Calculated properties

tetragonal AlPd6Te (#123)
functional: DFT-HSE06
cell volume per atom: 15.5 Å³ per atom

La4Y2Si3Se3 (C2/m)
functional: DFT-r2SCAN
N(E) within ~0.4 eV of EF: 0.349 states/eV per atom

RbBeSb (P63/mmc)
functional: PET-OMAD-S (machine-learned potential)
wavenumber of the lowest-lying optical phonon at the Brillouin zone centre (negative if imaginary): 45.78 cm^-1

tetragonal LaAu4In3 (#123)
functional: TM
N(E) within ~0.2 eV of EF: 0.503 states/eV per atom

antiperovskite Ba3SnO
functional: DFT-PBEsol
Voigt–Reuss–Hill shear modulus: 28.05 GPa
Young's modulus E in the Hill approximation: 68.52 GPa
C11: 79.27 GPa
C12: 21.92 GPa
C44: 27.63 GPa
Hill-averaged Poisson ratio: 0.222

trigonal TaNbC2 (#156), constrained to the TaNbN2 lattice
functional: DFT-r2SCAN
N(E) within ~0.2 eV of EF: 0.603 states/eV per atom

rhombohedral Co3Al2 (#166)
functional: MACE-MPA-0 (machine-learned potential)
cell volume per atom: 12.7 Å³ per atom

orthorhombic AgH2OCl (#51), +2% biaxial strain in (001), no Poisson relaxation
functional: DD-r²SCANH
calculated electronic band gap: 4.32 eV

tetragonal CuInSn (#129)
functional: PET-OMAD-S (machine-learned potential)
relative energy vs. P42/mmc ordering: 2.309 meV per atom

cubic Hf4GaSe8 (#216)
functional: HSE12
cell volume per atom: 23.8 Å³ per atom

hexagonal Sc3Ir2Ag3 (#189)
functional: DFT-HSE06
N(E) within ~0.2 eV of EF: 0.375 states/eV per atom
Voigt–Reuss–Hill shear modulus: 46.19 GPa
Young's modulus E in the Hill approximation: 121.4 GPa
C11: 171.2 GPa
C12: 90.87 GPa
C13: 68.13 GPa

zircon-type HfSiO4, biaxially strained by -0.5% in the (001) plane
functional: r²SCAN-L
cell volume per atom: 10.7 Å³ per atom
expt.: unstrained HfSiO4 (I41/amd): volume 10.73 Å³/atom (diffraction)